Zn₂Cd₃MgO₆ (Cm, no. 8), V_O[0] (site 6 of 6), 24-atom cell by HSE06 => calculated largest gap near EF 1.579 eV, calculated HOMO-LUMO gap 1.579 eV
HMnNiO₃ (Cmc2₁, no. 36), Liᵢ[0], 24-atom cell by r2SCAN0 => calculated largest gap near EF 1.327 eV, total magnetic moment per cell 0.997 Bohr magnetons, largest local spin magnetic moment μ_spin 4.490 Bohr magnetons
Na2Pd3O4 (Immm), neutral Na vacancy, 36-atom cell by DD-RSH-CAM (remark: doubtful) => calculated largest gap near EF 2.200 eV, total magnetic moment per cell 0.500 Bohr magnetons, largest local spin magnetic moment μ_spin 0.072 Bohr magnetons
HfLa₂MgO₆ (P2₁/c, no. 14), N_O (site 3 of 3), 8.33% N by HSE06 => calculated largest gap near EF 2.917 eV, calculated HOMO-LUMO gap 2.104 eV, total magnetic moment per cell 1 Bohr magnetons, largest local spin magnetic moment μ_spin 0.708 Bohr magnetons
Al₅GaP₃As₃ (Pm, no. 6), P_As[0] (site 2 of 3), 24-atom cell by PBEsol => calculated largest gap near EF 1.316 eV, calculated HOMO-LUMO gap 1.316 eV
InSbSTe2 (P1), neutral Te vacancy (site 2 of 4), 30-atom cell by HSE06+D3(BJ) => calculated largest gap near EF 0.756 eV, calculated HOMO-LUMO gap 0.756 eV
BiAgOSe (P4/nmm, no. 129) by PBEsol => calculated largest gap near EF 0.327 eV, calculated HOMO-LUMO gap 0.327 eV; vs lab value: band gap = 0.95 eV (powder, diffuse reflectance)
ZnCdGeO₄ (Cm, no. 8), N_O (site 4 of 8), 4.17% N by HSE06 => calculated largest gap near EF 2.043 eV, calculated HOMO-LUMO gap 2.043 eV, total magnetic moment per cell 1 Bohr magnetons, largest local spin magnetic moment μ_spin 0.636 Bohr magnetons
AuScCaSe₃ (P2₁/m, no. 11) by HSE06 => calculated largest gap near EF 0.519 eV, calculated HOMO-LUMO gap 0.519 eV
ScBi3O6 (P21/c), neutral O vacancy (site 1 of 3), 40-atom cell by PBEsol => calculated largest gap near EF 1.187 eV, calculated HOMO-LUMO gap 1.187 eV
delafossite CuLaO₂ (R3̄m, no. 166), Te_Cu, 25% Te by r2SCAN+rVV10 => calculated largest gap near EF 2.381 eV, calculated HOMO-LUMO gap 0.000 eV
Pb₇S₃Se₄ (Cm, no. 8), Se_S[0] (site 2 of 3), 42-atom cell by HSE06 => calculated largest gap near EF 0.780 eV, calculated HOMO-LUMO gap 0.780 eV